Simulation summary

| Compound | Space group | Case | Method | Result | experimental value |
|---|---|---|---|---|---|
| monoclinic Bi1 S3 Sc1 | P2$_{1}$/m | - | r²SCAN | magnetization M 0.00 Bohr magnetons per atom | - |
| orthorhombic Al1 Lu1 Mo1 O6 | Pna2$_{1}$ | - | r2SCAN+U | calculated minimum vertical gap between the valence and conduction bands 3.03 eV | - |
| orthorhombic As2 Cs7 Ga1 | Immm | - | r²SCAN | D$_{calc}$ 2.59 g/cm3; signed distance to the hull of all other phases (positive above) 45 meV/atom; cohesive energy per atom 1.68 eV per atom; Fermi-level density of states 0.55 per eV per atom | - |
| (001) monoclinic ordered Hg$_{0.25}$Cd$_{0.5}$Zn$_{0.25}$Sb surface | P2$_{1}$ | - | r²SCAN | ionization potential (IP) 4.55 eV | - |
| PoSe3 | P2/m | - | optB86b-vdW | calculated minimum vertical gap between the valence and conduction bands 0.09 eV | - |
| ZnNi3O4 | Pm-3m | - | HSE | wavenumber of the most intense infrared band (HSE06) 354 1/cm; HSE06 I$_{IR}$ of the most intense line 4472 km/mol per formula unit; total IR intensity per unit volume (HSE06) 62.71 km/mol per Å³; HSE06 intensity of the strongest IR band as a share of the total IR intensity 96 %; highest Γ-point phonon frequency without LO–TO splitting (HSE06) 483 1/cm | - |
| monoclinic ordered Hg$_{0.25}$Zn$_{0.75}$Sb$_{2}$ | P2$_{1}$ | temperature: 600, bands: hse06, carriers: electrons, doping: 19 | strained cells' levels (r2SCAN, without spin-orbit coupling) | electron deformation potential 1.7 eV | - |
| rhombohedral I2 Mg1 Sb2 | R3m | temperature: 600, bands: hse06, carriers: electrons, doping: 19 | strained cells' stresses (r2SCAN+rVV10) | longitudinal (P-wave) modulus fed into AMSET 34 GPa | - |
| rhombohedral Ge1 Mg1 Se2 | R$\bar{3}$m | - | r2SCAN with the gap of HSE06, with independent particles | maximum refractive index over all polarization directions at a wavelength of 1310 nm 3.52 | - |
| tetragonal F4 Li1 Y1 | P4/nbm | temperature: 300 | Boltzmann equation in PET-MAD, on a structure that the potential relaxed and DFT didn't | coherence (tunnelling) conductivity normalised to total κ$_{L}$ at 300 K (BTE, MLIP force constants) 7.00 %; 4-phonon scattering normalised by total scattering for heat-transporting modes at 300 K (phonon Boltzmann equation, MLFF) 6.0 %; κ-weighted median phonon MFP (MLIP, BTE, 300 K) 17.4 nm; a-axis lattice thermal conductivity at 300 K (BTE, machine-learned potential) 9.16 W/(m·K); MLIP-based phonon thermal conductivity in the b direction at 300 K from Boltzmann transport theory 9.16 W/(m·K); MLIP-based BTE lattice thermal conductivity along c at 300 K 4.51 W/(m·K) | F4 Li1 Y1 (I41/a): thermal conductivity 7.2 W/(m K) (along c, 300 K); F4 Li1 Y1 (I41/a): thermal conductivity 7.2 W/(m K) (single crystal, in the basal plane) |
| W3MoAl4B4 | Pmm2 | - | r²SCAN | modulus of elasticity in shear 159 GPa; modulus of elasticity in tension 390 GPa | - |
| TiOBrF | Cmcm | (010) surface | r2SCAN+rVV10 | ionization potential (IP) 7.45 eV | - |